AlAsTe3 (space group R3m) / HSEsol / volume: 27.0 Å³/atom
Lu3ZrN4 (space group P63/mmc) / r2SCAN meta-GGA / volume: 12.9 Å³/atom
cubic zinc sulfide / r2SCAN+rVV10 / volume: 19.4 Å³/atom [measured: volume 19.78 Å³/atom (diffraction)]
Sn₂Ag₃Ge₃P₆ (space group I4̄3m, no. 217) / r2SCANh / volume: 20.9 Å³/atom [measured: volume 20.26 Å³/atom (diffraction)]
Sn₃LaNaTe₅ (space group R3m, no. 160) / HSE06+D3 / volume: 31.4 Å³/atom
MgLi₂B₂ (space group R3̄m, no. 166) / r2SCAN+rVV10 / volume: 13.5 Å³/atom
Mn₂SrBaO₆ (space group Fm3̄m, no. 225) / r2SCAN+U / volume: 11.5 Å³/atom
CdSnGeAsP (space group P1) / HSE06 hybrid DFT / volume: 24.1 Å³/atom
GaMg₂ (space group Pnnm, no. 58) / r2SCAN meta-GGA / volume: 19.9 Å³/atom [measured: GaMg2 (P-62c): volume 20.15 Å³/atom (diffraction)]
TaAlZn₂N₄ (space group I4̄2m, no. 121) / HSE06 hybrid DFT / volume: 12.0 Å³/atom
ordered ZnTe₀.₅Se₀.₅ (space group I4̄2d, no. 122) / HSE06+D3 / volume: 24.7 Å³/atom
PtIrHfScSb₂ (space group R3m, no. 160) / r2SCAN meta-GGA / volume: 21.1 Å³/atom